In experiments on ZnS (F-43m), the shear modulus is 30.9 GPa (isotropic average of measured elastic constants). In experiments on ZnS (zinc blende, F-43m), the Young's modulus is 74.5 GPa. With Stillinger-Weber (force field), we obtain for 6H-ZnS in P63mc (started as P63mc (form 1)) a Voigt–Reuss–Hill shear modulus of 22.22 GPa, an isotropic Young's modulus in the Voigt–Reuss–Hill (VRH) scheme of 60.99 GPa, a c11 of 111.0 GPa, a c12 of 65.17 GPa, a c13 of 63.28 GPa and a c33 of 111.5 GPa.